{"formula": "vacancy-ordered double perovskite cesium hexachlorotellurate(IV)", "case": "(111) facet, 18.1-Å-thick slab", "xc": "HSE06 hybrid DFT", "calculated smallest direct gap [eV]": 3.634}
{"formula": "Sc2Se2Te", "sg": "R-3m", "case": "sheet, 3 layers", "xc": "r2SCAN meta-GGA", "calculated smallest direct gap [eV]": 1.722}
{"formula": "ZrO2", "sg": "P42/nmc", "case": "(100) surface, 8.9 Å film", "measured": "ZrO2 (tetragonal, P42/nmc): smallest direct gap = 5.87 eV (film, nanostructure, 5 nm layers in Al2O3 nanolaminate, Al2O3 absorption subtracted, optical transmission and reflection)", "xc": "HSEsol", "calculated smallest direct gap [eV]": 4.634}
{"formula": "strontium zirconium trioxide", "sg": "Pnma, #62", "xc": "HSE06 hybrid DFT", "calculated smallest direct gap [eV]": 5.274}
{"formula": "WMo2S6", "sg": "Cm", "xc": "HSE06@PBE", "calculated smallest direct gap [eV]": 1.801}
{"formula": "GeBiSbTe4", "sg": "R3m, #160", "measured": "GeBiSbTe4 (trigonal, R-3m): band gap = 0.2 eV", "xc": "HSE06 hybrid DFT", "calculated smallest direct gap [eV]": 0.428}
{"formula": "ordered Hf0.5Ti0.5O2", "sg": "I-4m2, #119", "case": "(100) facet, 3.9-Å-thick slab", "xc": "HSE03", "calculated smallest direct gap [eV]": 5.261}
{"formula": "2H-stannic sulfide", "sg": "P-3m1, #164", "case": "free-standing 2D crystal, thickness of 4 layers", "measured": "bulk SnS2 (CdI2 type, P-3m1): smallest direct gap = 2.88 eV (single crystal, forbidden direct transitions, optical absorption)", "xc": "PBE+D3(BJ)", "calculated smallest direct gap [eV]": 1.686}
{"formula": "rock-salt YN", "sg": "Fm-3m", "case": "(001) surface, 4.9 Å film", "measured": "bulk YN (Fm-3m): smallest direct gap = 1.45 eV (powder, optical absorption edge)", "xc": "WC", "calculated smallest direct gap [eV]": 0.528}
{"formula": "Ga3P2Sb", "sg": "Imm2, #44", "case": "(010) facet, 18.2-Å-thick slab", "measured": "Ga3P2Sb (alloy, F-43m): band gap = 1.65 eV (film)", "xc": "r²SCAN+rVV10", "calculated smallest direct gap [eV]": 0.907}
{"formula": "InNaS2", "sg": "R-3m, #166", "case": "(11-20) facet, 3.8-Å-thick slab", "xc": "GGA-PBEsol", "calculated smallest direct gap [eV]": 2.619}
{"formula": "akimotoite (magnesium metasilicate)", "sg": "R-3, #148", "case": "(11-20) facet, 4.7-Å-thick slab", "measured": "bulk MgSiO3 (enstatite, Pbca): band gap = 8.8 eV (300 K, normal-incidence specular reflectance)", "xc": "HSEsol", "calculated smallest direct gap [eV]": 5.681}
{"formula": "skippenite (Bi2Se2Te)", "sg": "R-3m", "case": "sheet, 1 layer", "measured": "bulk Bi2Se2Te (alloy, R-3m): band gap = 0.25 eV (ARPES at 10-80 K)", "xc": "GGA-PBE", "calculated smallest direct gap [eV]": 1.323}
{"formula": "InCu2AlO4", "sg": "P-3m1, #164", "xc": "HSEsol", "calculated smallest direct gap [eV]": 3.101}
{"formula": "B1 calcium monoselenide", "case": "(110) facet, 6.2-Å-thick slab", "measured": "bulk CaSe (NaCl type, Fm-3m): smallest direct gap = 4.9 eV (single crystal, 2 K, direct gap at X point)", "xc": "PBE0@PBE", "calculated smallest direct gap [eV]": 2.886}
{"formula": "ordered Cs0.5Rb0.5Cl", "sg": "P4/mmm, #123", "case": "(110) facet, 6.7-Å-thick slab", "xc": "HSE06@PBE", "calculated smallest direct gap [eV]": 5.773}
{"formula": "AlGa2In2Sb5", "sg": "R3m, #160", "case": "(11-20) facet, 4.5-Å-thick slab", "xc": "BLYP", "calculated smallest direct gap [eV]": 1.438}
{"formula": "ordered In0.75Ga0.25N", "sg": "R3m, #160", "case": "(11-20) facet, 3.4-Å-thick slab", "xc": "HSE06 hybrid DFT", "calculated smallest direct gap [eV]": 2.274}
{"formula": "Sc3GaN4", "sg": "I4/mmm", "xc": "r2SCAN meta-GGA", "calculated smallest direct gap [eV]": 0.958}
{"formula": "wurtzite MgO", "sg": "P63mc", "measured": "MgO (Fm-3m): band gap = 7.7 eV (direct, optical)", "xc": "GGA-PBEsol", "calculated smallest direct gap [eV]": 3.368}
{"formula": "In2Sc2YN5", "sg": "Imm2, #44", "xc": "r²SCAN+rVV10", "calculated smallest direct gap [eV]": 1.395}
{"formula": "2H-tungsten(IV) telluride", "case": "free-standing 2D crystal, thickness of 2 layers", "xc": "vdW-DF-cx", "calculated smallest direct gap [eV]": 1.133}
{"formula": "zinc-blende CuCl", "sg": "F-43m", "case": "(110) surface, 5.6 Å film", "measured": "bulk CuCl (F-43m): band gap = 3.31 eV", "xc": "r²SCAN+D3(BJ)", "calculated smallest direct gap [eV]": 1.975}
{"formula": "Pb4S3Se", "sg": "R-3m", "xc": "HSE06 hybrid DFT", "calculated smallest direct gap [eV]": 0.967}